First-principles data

| compound | symmetry | observed | functional | Hill-averaged Poisson ratio | longitudinal wave speed cL in a polycrystal [km s⁻¹] | speed of sound (shear waves, polycrystal) [km s⁻¹] | θD^el [K] |
|---|---|---|---|---|---|---|---|
| barium nickel tungstate | Fm-3m, no. 225 | - | DFT (PBEsol) | 0.283 | 5.589 | 3.075 | 435.7 |
| cubic SrMoO3 | Pm-3m | Debye temperature 510 K (polycrystal, 89% dense, from elastic constants, ultrasonic pulse-echo sound speeds) | DFT (PBE) | 0.312 | 6.897 | 3.604 | 513.8 |